Simulation summary

* Mg6FeO8 (Fm-3m): r2SCAN+U formation enthalpy -2.71 eV/atom
* U2Ga3Al (P-6m2): DFT-r2SCAN crystallographic density D_x 9.17 g/cc, decomposition energy (negative if stable) 26 meV atom⁻¹, cohesive energy 4.17 eV/atom, D(E_F) 0.77 per eV per atom
* cubic Laves phase HfFe2: DFT-r2SCAN crystallographic density D_x 11.09 g/cc, decomposition energy (negative if stable) -111 meV atom⁻¹, cohesive energy 5.49 eV/atom, D(E_F) 0.47 per eV per atom
* (11-26)-oriented HoIr3Ge7 surface (R-3c): r2SCAN+rVV10 workfunction 4.66 eV
* AgZn2AlSe4 (I-42m): strained cells' stresses (r2SCAN+rVV10) longitudinal (P-wave) modulus fed into AMSET 97 GPa
* pseudocubic Si3P4 (P-43m): DFT-r2SCAN average volume per atom 18.8 Å^3/atom
* Mg3Ag3Ga8 (Pm-3m): DFT-r2SCAN formation enthalpy 0.09 eV/atom
* Y6CN2 (C2/m): r2SCAN+rVV10 crystallographic density D_x 4.89 g/cc, decomposition energy (negative if stable) 40 meV atom⁻¹, cohesive energy 5.83 eV/atom, D(E_F) 0.47 per eV per atom
* (10-1)-oriented CaY2Se2S2 surface (P2/m): r2SCAN+rVV10 γ_surf 0.65 J m⁻²
* (01-12)-oriented MgGe(BO3)2 surface (R-3): DFT-r2SCAN γ_surf 1.13 J m⁻²
* lanthanum dititanate (C2/m): DFT-r2SCAN magnetic moment per atom 0.00 μ_B/atom
* Sc10In3Te3 (P-62m): r2SCAN+rVV10 unscreened plasma frequency along a 1.26 eV, unscreened plasma frequency along b 1.26 eV, plasma frequency for light polarized along c 1.84 eV, intraband plasma frequency maximised over crystal directions 1.84 eV
* zinc telluride: r2SCAN+rVV10 theoretical band-gap energy 1.84 eV; vs observed: band gap 2.2 eV (cubic, 298 K)
* (110)-oriented NpPd3 surface (Pm-3m): DFT-r2SCAN γ_surf 1.57 J m⁻²
* Y3Cu2Ga (P-3m1): DFT-r2SCAN average volume per atom 21.6 Å^3/atom
* (110)-oriented Mg2InSbN4 surface (Pmn21): DFT-r2SCAN γ_surf 1.42 J m⁻²
* CuSbS3 (P21/c): an independent-particle absorption spectrum (r2SCAN+rVV10, shifted to HSE06's gap) theoretical maximum solar cell efficiency for a film 30 nm thick 12.4 %, theoretical absorption onset relative to the band gap 0.15 eV, birefringence at 589 nm 0.836, refractive index n (λ = 589 nm) 3.98
* NaLa4S5 (I4/m): r2SCAN+U formation enthalpy -2.31 eV/atom
* AgIn2SbTe2 (I-4m2): DFT-r2SCAN formation enthalpy -0.33 eV/atom
* Y4Ga2O (I4/mmm), (101) surface: DFT-r2SCAN γ_surf 1.11 J m⁻²
* Sb2O(SO4)2 (P41212): DFT-HSE06 theoretical smallest direct band-gap energy E_g,dir 5.77 eV, crystallographic density D_x 3.62 g/cc, decomposition energy (negative if stable) -17 meV atom⁻¹
* PrAu2In4 (Pnma): Meep, on r2SCAN polarization extinction ratio (PER) of the wire grid at 193 nm 9.0 dB, TM transmittance of the wire-grid polarizer at 193 nm 24 %
* spinel cadmium ferrite (Fd-3m): r2SCAN+U with independent particles and r2SCAN+U's gap, where absorption reaches 1 per μm (remark: by direct transitions alone, 0.08 eV above the indirect gap) E(α = 1 μm⁻¹) 2.48 eV
* K2NdAs5O15 (Cc), (010) surface: DFT-r2SCAN (remark: perhaps lowered by a distortion) γ_surf 0.63 J m⁻²
* double perovskite Ca2ScSbO6: G0W0 from r2SCAN (with r2SCAN's spin-orbit coupling added) theoretical lowest direct energy gap at the G0W0 level including spin–orbit interaction 6.89 eV, theoretical E_g,dir − E_g (G0W0+SOC) 0.20 eV
* Rb2Pt(CN)4 (Imma): DD-r2SCANH with spin-orbit coupling theoretical band-gap energy 5.22 eV
* LiBe2GaSe4 (I-42m): DD-r2SCANH with spin-orbit coupling bandgap difference (lowest direct − fundamental, DD-r2SCANH) 0.25 eV
* Pt5B2 (C2/c): DFT-r2SCAN crystallographic density D_x 18.24 g/cc, decomposition energy (negative if stable) 72 meV atom⁻¹, cohesive energy 5.99 eV/atom, D(E_F) 0.31 per eV per atom
* VSiO3 (C2/c): Boltzmann equation in r2SCAN+U (remark: without scattering by spins) κ_L,max/κ_L,min at 300 K from the r²SCAN+U phonon BTE 1.54, smallest principal value of the lattice thermal conductivity tensor at 300 K from the Boltzmann transport equation with r²SCAN+U 16.81 W/m·K, directionally averaged κ_L at 300 K (BTE, r2SCAN+U) 20.01 W/m·K, average κ_lat (r2SCAN+U, 300 K, grain size 20 nm) 5.93 W/m·K
* K2Te2 (P63/mmc): DFT-r2SCAN average volume per atom 42.1 Å^3/atom; vs observed: volume 42.70 Å³/atom (diffraction)
* Pt3CuZn4 (I4/mmm): Meep, on r2SCAN polarization extinction ratio (PER) of the wire grid at 248 nm 26.9 dB, TM transmittance of the wire-grid polarizer at 248 nm 44 %
* BaZnMoF7 (P21/c): time-dependent r2SCAN energy of the dominant peak in the electron energy-loss spectrum from time-dependent DFT 26.4 eV